Calculated properties

compound, space group, case, method, phonon-limited in-plane resistivity ρab at room temperature [micro-ohm cm], c-axis electron-phonon resistivity at room temperature [micro-ohm cm], λe-ph, electronic mean free path ℓ at room temperature [nm], measured
AlB2-type TaB2, P6/mmm, at 4 GPa, DFT-PBEsol, 8.850, 8.722, 0.826, 7.074, "TaB2 (P6/mmm) at ambient pressure: resistivity = 14 μΩ cm (295 K, handbook value)"